1. W2MoS5Se in Cm, monoclinic: r²SCAN+D3(BJ) atomic volume 18 Å³/atom
2. YLuN2 in P4/mmm, tetragonal: GGA-PBE atomic volume 14 Å³/atom
3. Al3P2As in Imm2, orthorhombic: PET-MAD-S 1.6 (machine-learned potential) atomic volume 21 Å³/atom
4. Ti2NiSn in Ama2, orthorhombic: GGA-PBE atomic volume 17 Å³/atom
5. NaCuSe in P4/nmm: GGA-PBEsol atomic volume 18 Å³/atom [expt.: volume 19.11 Å³/atom (diffraction)]
6. CrNbS2Se2 in P2/m, monoclinic: rev-vdW-DF2 atomic volume 20 Å³/atom
7. CdZnSeTe in R3m: GGA-PBE atomic volume 30 Å³/atom
8. GaAlTe2 in P3m1, trigonal: r²SCAN+D3(BJ) atomic volume 31 Å³/atom
9. chalcopyrite AgAlS2 in I-42d: SevenNet-l3i5+D3(BJ) (machine-learned potential) atomic volume 21 Å³/atom [expt.: volume 20.80 Å³/atom (diffraction)]
10. SnSiGe2O8 in P-1, triclinic: SevenNet-0 (machine-learned potential) atomic volume 10 Å³/atom
11. Bi2S3 in R-3m: PET-OMat-S+D3(BJ) (machine-learned potential) atomic volume 26 Å³/atom [expt.: Bi2S3 (Pnma): volume 25.36 Å³/atom (diffraction)]
12. Zn2STe in R3m: PET-OMAD-S (machine-learned potential) atomic volume 23 Å³/atom
13. CoNiAs2 in P-3m1, trigonal: SevenNet-l3i5 (machine-learned potential) atomic volume 14 Å³/atom
14. LiSc in P4/mmm: DFT-LDA atomic volume 20 Å³/atom
15. MnCo3 in Pmmm, orthorhombic: MEAM (force field) atomic volume 11 Å³/atom
16. Ag2As2S3TeSe2 in Cm, monoclinic: GGA-PBEsol atomic volume 23 Å³/atom